Computed values

Formula; Space group; System; measured; Method; Remark; Result
PdZrSr₂O₆; #225; -; -; HSE06 hybrid DFT; -; volume per atom 12.9 Å³/atom
InAgSeTe; #9; -; -; r2SCAN meta-GGA; -; volume per atom 31.0 Å³/atom
TaCa₂RbO₅; #71; -; -; HSE06 hybrid DFT; -; calculated bandgap energy 4.70 eV
VNbCuO₆; #1; -; -; DD-RSH-CAM; -; maximum site-projected spin moment 0.876 Bohr magnetons
MoGeSi; #107; -; -; BEEF-vdW; -; volume per atom 14.5 Å³/atom
Tl₂KRbBrCl₃; #6; -; -; DFT-LDA; -; calculated bandgap energy 3.09 eV
rock-salt GaN; -; -; GaN (P63mc): volume = 11.52 Å³/atom (diffraction); HISS; -; volume per atom 9.1 Å³/atom
MnTe2; P-3m1; -; -; HISS; -; total magnetic moment per atom 1.03 μB per atom
KGeSb; P63mc; -; -; r2SCAN+SOC; -; volume per atom 32.1 Å³/atom
TiNbC₂; #59; -; -; PET-OMAD-S (machine-learned potential); -; heat of formation -0.82 eV atom⁻¹
Hg2Zn3S2Te3; Imm2; -; -; Stillinger-Weber (force field); -; "G_VRH 21.75 GPa; polycrystalline Young's modulus (Hill) 58.84 GPa; ν (Hill average) 0.353; polycrystalline longitudinal elastic wave velocity v_l 3.835 km/s; transverse sound velocity v_t of the polycrystalline aggregate 1.829 km/s; Debye characteristic temperature from elastic data 205.0 K"
VMg₄O₅; #87; -; -; PET-OMat-S (machine-learned potential); not the ground state; K_0 142 GPa
Ni₄Pt₄FeMn; #10; -; -; PBEsol+DMFT; not the ground state; "largest long-lived d-shell local moment in the paramagnetic state 3.579 Bohr magnetons; max. d-shell μ_inst 3.734 Bohr magnetons"
Co₉TiTa₂; #164; -1.5% (0001) biaxial strain; -; r2SCAN meta-GGA; -; lattice strain perpendicular to the (0001) planes 0.777 %
EuLa₃Po₄; #221; -; -; r2SCAN meta-GGA; -; heat of formation -1.53 eV atom⁻¹
GeCu₂O₄; #70; -1% (110) biaxial strain; -; GGA-PBEsol; doubtful: it relaxed to a cell whose proportions differ from the given one's by over 8%; total magnetic moment per atom 0.00 μB per atom
HfCuN₂; #156; -; -; GGA-PBEsol; -; heat of formation -0.68 eV atom⁻¹
Cu₂Mg₂Sr; #139; -; -; r2SCAN meta-GGA; -; heat of formation -0.05 eV atom⁻¹
IrRuMnNb; #216; +1% equibiaxial strain in (111), other strain components zero; -; DFT-LDA; -; "electronic DOS in a window of about ±0.2 eV centered on the Fermi energy 0.435 states/eV per atom; mean Fermi velocity ⟨v_F⟩ 3.879 10⁵ m/s; near-E_F spin polarization 28.19 %; maximum site-projected spin moment 3.587 Bohr magnetons"
Sn3GeSi6; R3m; +1.12% shear strain between [0001] and [11-20]; -; GGA-PBEsol; without LO-TO splitting; top zone-centre optical mode 453 cm-1
V₂PbSrO₈; #147; at the lattice parameters of SrGeV₂O₈; -; HSE06 hybrid DFT; -; calculated bandgap energy 4.20 eV
MgNaAsO₄; #82; pressure: 20 GPa; -; HSE06 hybrid DFT; -; calculated direct band gap 6.397 eV
ZnAu₅Ca; #119; -; -; r2SCAN meta-GGA; doubtful; electronic DOS in a window of about ±0.2 eV centered on the Fermi energy 0.362 states/eV per atom
BiCdSrNa; #216; -; -; HSE06 hybrid DFT; -; volume per atom 31.3 Å³/atom